Computed values

r²SCAN+U, scaled to measurement run on Li2Cd3Cl8 [C2/m, no. 12] finished: Eem(Mn²⁺) from r²SCAN+U = 1.97 eV
r²SCAN+rVV10 run on ScInS3 [P21/m, no. 11] finished: volume = 22.0 Å³ per atom
r²SCAN+rVV10 run on MgCd2ZnTe4 [I-4], neutral Te vacancy, Te-rich finished: E_f = 2.94 eV
r2SCAN meta-GGA run on HfNb2Re [Immm] finished: crystallographic density Dx = 12.83 g/cc, energy relative to competing phases = 13 meV/atom, E_coh = 6.93 eV/atom, total density of states (TDOS) at EF = 0.73 per eV per atom
r2SCAN meta-GGA run on CaAg4Al2 [I4/mmm] finished: compression modulus = 87 GPa
HSE06 hybrid DFT run on double perovskite strontium yttrium niobate finished: theoretical smallest valence-to-conduction band separation at the same k-point = 4.92 eV, theoretical Eg^SOC = 4.89 eV [expt.: band gap 3.9 eV (powder, diffuse reflectance)]
r2SCAN meta-GGA run on MgCuGa [Amm2, no. 38] finished: formation energy from the elements = -0.18 eV/atom
r2SCAN meta-GGA run on AuGe63 [P-43m, no. 215] finished: compression modulus = 70 GPa